Simulation summary

cubic RbF(001) in Fm-3m, d_slab = 5.5 Å by LAK -> calculated bandgap energy 5.6 eV [experiment: bulk RbF (NaCl structure, Fm-3m): band gap 10.3 eV]
monoclinic ordered Cd0.5Zn0.5Cl2 in C2/m, two-dimensional crystal, 2-layer by HSE06@PBE -> calculated bandgap energy 5.2 eV
orthorhombic HfTi2Nb2C2N3 in Imm2 by r2SCAN+rVV10 -> calculated bandgap energy 0.0 eV
Sb3GaSe3STe2, two-dimensional crystal by HSE06 -> calculated bandgap energy 0.7 eV
monoclinic SnGeSeTe in Pm, two-dimensional crystal, number of layers: 1 by rev-vdW-DF2 -> calculated bandgap energy 0.5 eV
trigonal Mg3Zn3Te5Se in P31m by PBEsol -> calculated bandgap energy 1.0 eV
rhombohedral CoPd(11-20) in R-3m, d_slab = 8.0 Å by PBEsol -> calculated bandgap energy 0.0 eV [experiment: bulk Pd0.5Co0.5 (alloy): band gap 0 eV (metallic, no gap)]
PbSe in Cmcm, sheet, 1 layer by HSE06@PBE -> calculated bandgap energy 1.9 eV [experiment: bulk PbSe (Fm-3m): band gap 0.28 eV (300 K)]
NbMo5, (100) slab, ~8 Å thick ({111} of the parent cubic lattice), outermost Mo replaced by Ta by PBE -> calculated bandgap energy 0.0 eV
hexagonal AuAg(11-20) in P-6m2, d_slab = 8.7 Å by PBE -> calculated bandgap energy 0.0 eV
h-TiAl2(010), d_slab = 18.2 Å by PBEsol -> calculated bandgap energy 0.0 eV
GaP(110), d_slab = 9.7 Å by LDA -> calculated bandgap energy 0.9 eV [experiment: bulk GaP (cubic, F-43m): band gap 2.26 eV (300 K)]
rhombohedral Sc3GaO6 in R3 by WC -> calculated bandgap energy 4.2 eV
marcasite-type FeP2 in Pnnm, (010) surface, 14.1 Å film by PW91 (remark: doubtful: the gap is so narrow that the bands may be crossed or inverted) -> calculated bandgap energy 0.1 eV [experiment: bulk FeP2 (Pnnm): band gap 0.37 eV]
orthorhombic HfSnO4 in Cmmm by r2SCAN -> calculated bandgap energy 3.1 eV
romarchite (SnO), two-dimensional crystal, 2-layer by LDA -> calculated bandgap energy 0.8 eV [experiment: SnO (P4/nmm): optical gap 4.2 eV (nanostructure, 1 layer, electron energy-loss onset)]
orthorhombic TiPdSi2(100) in Pmn21, d_slab = 5.9 Å by vdW-DF -> calculated bandgap energy 0.0 eV
trigonal ordered GaTe0.5Se0.5 in P3m1 by HSE06@PBE -> calculated bandgap energy 0.9 eV [experiment: GaTe0.5Se0.5 (alloy, monoclinic, C2/m): band gap 1.8 eV (nanostructure, photoluminescence)]
monoclinic Ag2In2SeS3 in C2 by PBE -> calculated bandgap energy 0.2 eV
Ba2CaPbTi4O12 in I4/mmm by LDA+U -> calculated bandgap energy 2.1 eV
orthorhombic TiO2(001) in Pnma, d_slab = 18.1 Å by B3LYP -> calculated bandgap energy 4.3 eV [experiment: bulk TiO2 (tetragonal): band gap 3.05 eV]
rock-salt BaS in Fm-3m, (110) surface, 9.1 Å film by PBE0@PBE -> calculated bandgap energy 3.8 eV [experiment: bulk BaS (Fm-3m): band gap 3.81 eV (an indirect gap, at an unstated temperature)]
rhombohedral B2NP(11-20) in R3m, d_slab = 8.7 Å by revPBE -> calculated bandgap energy 0.3 eV
rhombohedral KNbO3 in R3m by LAK -> calculated bandgap energy 3.0 eV
GdFeO3-type BaZrS3(001), d_slab = 10.4 Å by PBEsol -> calculated bandgap energy 0.9 eV [experiment: bulk BaZrS3 (Pnma): band gap 1.78 eV (powder, diffuse reflectance)]
FePt2Ni in Pmmm, (110) surface, 4.3 Å film by PBEsol -> calculated bandgap energy 0.0 eV
Li4S3O in P3m1 by PBE -> calculated bandgap energy 0.6 eV
monoclinic ZrSnSe4 in P2/m, two-dimensional crystal, 2-layer by PBEsol -> calculated bandgap energy 0.0 eV
orthorhombic TlGaSeTe in Fmmm by HSEsol -> calculated bandgap energy 0.7 eV
cubic V12CdHgGe2 in Fm-3 by revPBE -> calculated bandgap energy 0.0 eV
Sc3SbTe6, sheet by HSEsol -> calculated bandgap energy 1.1 eV
PbSnSTe in Pmmn, (100) surface, 8.7 Å film by HSE06 -> calculated bandgap energy 1.0 eV